Computed values

Sc2ZrMg [Pmm2]; PBEsol (remark: without LO-TO splitting); highest Γ-point phonon frequency 242 1/cm
Ti2Nb4C3 [P-3m1]; PET-OMAD-S (machine-learned potential) (remark: without LO-TO splitting); highest Γ-point phonon frequency 643 1/cm
RbAgBr2 [P4/nmm], lattice parameters set to CsAgBr2 values; PBEsol (remark: without LO-TO splitting); highest Γ-point phonon frequency 160 1/cm
Al8P4As3Sb [P3m1], under uniaxial strain of -0.75% in the [11-20] direction; r2SCAN (remark: without LO-TO splitting); highest Γ-point phonon frequency 467 1/cm
CsRb2Br3 [P-3m1], on the lattice of CsRb2Cl3; r2SCAN (remark: without LO-TO splitting); highest Γ-point phonon frequency 128 1/cm
MgZr2Rh [P4mm]; PBEsol (remark: without LO-TO splitting); highest Γ-point phonon frequency 284 1/cm
MgPd3Au2 [P-3m1]; HSE06 (remark: without LO-TO splitting); highest Γ-point phonon frequency 228 1/cm
2H-CuAlO2 [P63/mmc]; PBEsol (remark: without LO-TO splitting); highest Γ-point phonon frequency 837 1/cm; vs lab value: CuAlO2 (rhombohedral delafossite, R-3m): highest zone-centre phonon = 767.2 cm⁻¹ (Raman spectroscopy)
Li2Hg2PSb [R3m]; PBEsol (remark: without LO-TO splitting); highest Γ-point phonon frequency 301 1/cm
Zn3Al [C2/m]; optB88-vdW (remark: without LO-TO splitting); highest Γ-point phonon frequency 286 1/cm
SrAg2Ga [R-3m], +1.6% [1-100] uniaxial strain, lateral dimensions fixed; PBEsol (remark: without LO-TO splitting); highest Γ-point phonon frequency 170 1/cm
Cs4Sr4AsPBi2 [I4mm]; PBEsol (remark: without LO-TO splitting); highest Γ-point phonon frequency 186 1/cm